{"formula": "iron gallium carbide Fe3GaC", "sg": "Pm-3m", "xc": "MACE-MPA-0 (machine-learned potential)", "bulk modulus [GPa]": 222}
{"formula": "V2SbO6", "sg": "P42nm", "xc": "PBE+U", "largest spin moment on one atom [μB]": 1.870}
{"formula": "ordered RuGe0.25Si0.75", "sg": "R3", "xc": "PET-OMat-S (machine-learned potential)", "lowest optical phonon at the zone centre (negative if imaginary) [cm⁻¹]": 135.3}
{"formula": "GeSi2", "sg": "C2/m", "case": "+1.2% uniaxial strain along [100]", "xc": "TPSS", "volume [Å³ per atom]": 21.4}
{"formula": "ordered Ga0.75Al0.25P", "sg": "R3m", "xc": "HSEsol", "theoretical smallest direct gap [eV]": 2.586}
{"formula": "calcium gold selenide CaAu2Se4", "sg": "I41/a", "xc": "MACE-MPA-0 (machine-learned potential)", "bulk modulus [GPa]": 44}
{"formula": "Sn2STe", "case": "sheet", "xc": "PET-OMat-S (machine-learned potential)", "remark": "without LO-TO splitting", "top optical phonon [cm⁻¹]": 264}
{"formula": "YPtZn intermetallic", "sg": "I4mm", "case": "+1.5% [001]/[100] shear strain", "xc": "PBE", "density of states within about 0.2 eV of the Fermi level [states/eV per atom]": 0.444, "mean Fermi velocity [10⁵ m/s]": 5.246, "energy relative to the unstrained cell [meV/atom]": 0.252, "shear stress [GPa]": 0.386}
{"formula": "barium titanium tin oxide Ba2TiSnO6", "sg": "Fm-3m", "case": "under an applied pressure of 6 GPa", "xc": "r2SCAN", "theoretical smallest direct gap [eV]": 3.628}
{"formula": "3C-SiC", "sg": "F-43m", "case": "biaxially strained by +1% in the (001) plane", "xc": "PBE", "theoretical smallest direct gap [eV]": 4.510, "expt.": "unstrained SiC (cubic, F-43m): smallest direct gap = 6.0 eV (300 K)"}
{"formula": "Pt6GaPb intermetallic", "sg": "P4/mmm", "case": "biaxially strained by +0.5% in the (100) plane", "xc": "WC", "density of states within about 0.2 eV of the Fermi level [states/eV per atom]": 0.508}
{"formula": "scandium gallium carbide Sc3GaC", "sg": "Pm-3m", "xc": "PBEsol", "bulk modulus [GPa]": 108}
{"formula": "Ta4O5S5", "sg": "P-1", "xc": "PBEsol", "density of states within about 0.4 eV of the Fermi level [states/eV per atom]": 0.182}
{"formula": "ordered Na0.5Li0.5NbO3", "sg": "R3", "case": "(10-10) in-plane biaxial strain of +1%, no out-of-plane cell relaxation", "xc": "PBE", "energy relative to the unstrained cell [meV/atom]": 1.208, "mean in-plane stress, positive in tension [GPa]": 2.010}
{"formula": "lead bromide PbBr2", "sg": "P42/mnm", "xc": "r2SCAN", "hole mass (harmonic mean over directions) [m_e]": 1.110}
{"formula": "Cd7S4Se3", "sg": "R3m", "xc": "PET-MAD-S 1.6+D3(BJ) (machine-learned potential)", "elastic constant C44 [GPa]": 12.42}
{"formula": "ordered AlP0.5As0.5", "sg": "P-4m2", "xc": "PBEsol", "mean electron mass [electron masses]": 0.29}
{"formula": "ordered Sn0.5Si0.5C", "sg": "R3m", "case": "biaxially strained by +1.6% in the (0001) plane", "xc": "PBEsol", "theoretical band gap [eV]": 1.00}
{"formula": "SnSi3O8", "sg": "Cmmm", "xc": "PBEsol", "lattice constant a [Å]": 6.040, "lattice constant b [Å]": 6.223, "lattice constant c [Å]": 5.666, "density [g/cm³]": 5.161, "mean distance to the nearest neighbour [Å]": 1.808}
{"formula": "tungsten molybdenum rhenium sulfide W2MoReS8", "sg": "Imm2", "case": "[100] axis strained uniaxially by -1.2%", "xc": "optB88-vdW", "volume [Å³ per atom]": 18.3}
{"formula": "Au3In3N2Sb2", "sg": "P4mm", "case": "under an applied pressure of 0.5 GPa", "xc": "PBEsol", "density of states within about 0.2 eV of the Fermi level [states/eV per atom]": 0.414}
{"formula": "GeSSe", "sg": "P-3m1", "case": "+1.5% biaxial strain in the (0001) plane", "xc": "PBE+D3(BJ)", "density of states within about 0.2 eV of the Fermi level [states/eV per atom]": 0.194, "energy relative to the unstrained cell [meV/atom]": 4.024, "mean in-plane stress, positive in tension [GPa]": 2.157}
{"formula": "MoSeTe", "sg": "P-6m2", "xc": "PBE+D3(BJ)", "lattice constant a [Å]": 3.378, "lattice constant c [Å]": 13.18, "density [g/cm³]": 7.717, "mean distance to the nearest neighbour [Å]": 2.621}
{"formula": "NbN", "sg": "I41md", "case": "-1.5% biaxial strain in the (001) plane", "xc": "r2SCAN", "remark": "without LO-TO splitting", "top optical phonon [cm⁻¹]": 594}
{"formula": "CdI2-type RhTe2", "xc": "LDA", "remark": "without LO-TO splitting", "top optical phonon [cm⁻¹]": 203}
{"formula": "demicheleite-(Cl) (BiSCl)", "case": "(001) in-plane biaxial strain of +1%, no out-of-plane cell relaxation", "xc": "PBE0@PBE", "theoretical smallest direct gap [eV]": 3.274, "expt.": "unstrained BiSCl (SbSI type, Pnma): band gap = 1.89 eV"}
{"formula": "CsNSe", "sg": "Amm2", "xc": "r2SCAN+D4", "density of states within about 0.2 eV of the Fermi level [states/eV per atom]": 0.858, "mean Fermi velocity [10⁵ m/s]": 3.263}
{"formula": "fluorite-type CoSi2", "xc": "r2SCAN+rVV10", "density of states within about 0.2 eV of the Fermi level [states/eV per atom]": 0.320, "mean Fermi velocity [10⁵ m/s]": 7.886}
{"formula": "hexagonal CdTe", "sg": "P63mc", "xc": "WC", "remark": "without LO-TO splitting", "top optical phonon [cm⁻¹]": 156, "expt.": "CdTe (F-43m): highest zone-centre phonon = 141 cm⁻¹ (Raman scattering)"}
{"formula": "SnSi5C6", "sg": "Pm", "case": "+1.5% biaxial strain in the (001) plane, other dimensions held", "xc": "PBEsol", "hole mass (harmonic mean over directions) [m_e]": 0.533}
{"formula": "KScHf2O6", "sg": "Amm2", "xc": "SCAN", "remark": "doubtful", "mean electron mass [electron masses]": 2.12}
{"formula": "HfSiN2O", "sg": "Cm", "xc": "SCAN", "mean electron mass [electron masses]": 0.95}